Calculated properties

- inverse Heusler Fe2CoSi [F-43m]: OFR2 spin moment of Fe 2.67 μB, spin moment of Co 1.10 μB
- γ′-Fe4N [Pm-3m]: BLYP spin moment of Fe 2.96 μB [experimental value: ordered moment 2.98 μB (fcc, for Fe, 300 K, one of two Fe sublattices)]
- filled skutterudite Fe$_4$CaSb$_{12}$: RPBE spin moment of Fe 0.66 μB
- jamesonite (FePb$_4$Sb$_6$S$_{14}$): r2SCAN+D4 spin moment of Fe 3.35 μB
- L12 PtFe$_3$: revPBE+D3 spin moment of Fe 2.69 μB, spin moment of Pt 0.39 μB [experimental value: ordered moment 2.7 μB (for Fe), ordered moment 0.5 μB (ordered fcc, for Pt)]
- tetragonal Sr-122 [No. 139]: r²SCAN spin moment of Fe 2.86 μB [experimental value: ordered moment 0.94 μB (for Fe)]
- TbIG (terbium iron garnet): PBE+U (remark: 4f moments left out) spin moment of Fe 3.88 μB
- CsCl-type iron monoaluminide: r2SCANh spin moment of Fe 2.68 μB [experimental value: ordered moment 0 μB (for Fe)]